Computed values

| compound | symmetry | system | expt. | theory | remark | result |
|---|---|---|---|---|---|---|
| rocksalt manganese(II) oxide(110) slab | Fm-3m | t_film = 4.7 Å | - | rigid-ion Morse (force field) | not the ground state | surface energy 1.76 J/m² |
| Al5In3P3As2Sb3 | Pm | - | - | PET-OMAD-S (machine-learned potential) | - | volume 25.9 Å³ per atom |
| A15 Mo3Ga | Pm-3n | neutral missing molybdenum atom, 32-atom cell, Ga-rich growth conditions | - | PET-OMat-S (machine-learned potential) | - | formation energy 2.42 eV |
| Ta3CN2(010) slab | Cm | t_film = 4.4 Å | - | DFT-r2SCAN | - | work function 4.28 eV |
| ordered Zr0.5Ti0.5Si2(110) slab | F222 | t_film = 4.3 Å | - | DFT (LDA) | doubtful | density of states within about 0.2 eV of the Fermi level 0.439 states/eV per atom |
| HgSb2O6 | P-31m | - | a = 5.27, c = 4.81 Å (PbSb2O6 type) | DFT-PBE | - | lattice constant a 5.363 Å; lattice constant c 5.024 Å |
| dicesium trisulfide(100) slab | Cmc2_1 | t_film = 7.8 Å | - | DFT-PBE | - | mean distance to the nearest neighbour 2.617 Å; distance between the film's outermost nuclei 6.897 Å; shortest distance between two atoms 2.078 Å |
| HfZrN2 | P4/mmm | - | - | rVV10 | - | density of states within about 0.2 eV of the Fermi level 0.311 states/eV per atom; mean Fermi velocity 9.989 10⁵ m/s |
| MoSiC2 | P63mc | P substituting for C (3-fold site), 25% P | - | DFT-PBE | - | density of states within about 0.4 eV of the Fermi level 0.515 states/eV per atom |
| Hf3ZrPt4Ge4 | P-43m | - | - | PET-OMat-S (machine-learned potential) | - | bulk modulus 145 GPa |
| Nb2CN | R-3m | substitutional bismuth on the niobium site, on 1 of 14 sublattice sites | - | DFT-r2SCAN | - | substitution energy 6.82 eV |
| Al2InGaTe3Se | Immm | - | - | DFT (LDA) | doubtful: it includes the strain energy of another functional's geometry | formation energy -0.29 eV per atom |
| SnPbGe2Se4 | Pm | Ga substituting for Ge (site 2 of 2), under +2.25% of biaxial strain in the (001) plane (on the ordered crystal's own axes), 1 in 8 | - | optB88-vdW | - | calculated widest gap near the Fermi level 0.846 eV; calculated gap between filled and empty levels 0.000 eV |
| Sn4TeS3Se4 | P3m1 | - | - | PBE+D3(BJ) | - | calculated band gap 0.49 eV |
| marcasite-type nickel diarsenide | - | - | volume = 16.29 Å³/atom (diffraction) | MACE-MPA-0 (machine-learned potential) | - | volume 16.6 Å³ per atom |
| PbSnSeS | - | 2D sheet | - | DFT-PBE | doubtful | ionization energy 4.16 eV |
| rhodium | - | (111)-oriented film, approximately 11 Å thick, with Pd on the outermost Rh sites | - | DFT-PBEsol | - | density of states within about 0.2 eV of the Fermi level 1.336 states/eV per atom |
| ordered ZnS0.5Se0.5 | P-4m2 | neutral missing sulfur atom, calculated in a cell of 32 atoms | - | HSE06@PBE | - | calculated widest gap near the Fermi level 2.794 eV; calculated gap between filled and empty levels 2.794 eV |
| yttrium phosphide(001) slab | Fm-3m | t_film = 8.4 Å | - | DFT-PBEsol | - | work function 3.84 eV |
| W2CuAl5 | Cmmm | Ni substituting for Cu, under +1.6% of biaxial strain in the (110) plane, 1 in 4 | - | DFT-PBE | - | substitution energy 0.01 eV |
| GaAlO3(0001) slab | R-3 | t_film = 17.7 Å | - | BLYP | - | ionization energy 6.46 eV |
| Ga3P2As(010) slab | Imm2 | t_film = 17.5 Å | - | DFT-r2SCAN | - | ionization energy 5.33 eV |
| Li2SbNbO6 | R-3 | - | - | DFT-PBE | - | lattice constant a 5.195 Å; lattice constant c 13.85 Å; density 4.994 g/cm³; mean distance to the nearest neighbour 1.987 Å; shortest distance between two atoms 1.984 Å |
| WTiO4 | Cmmm | - | - | DFT-PBE | - | density of states within about 0.2 eV of the Fermi level 0.595 states/eV per atom |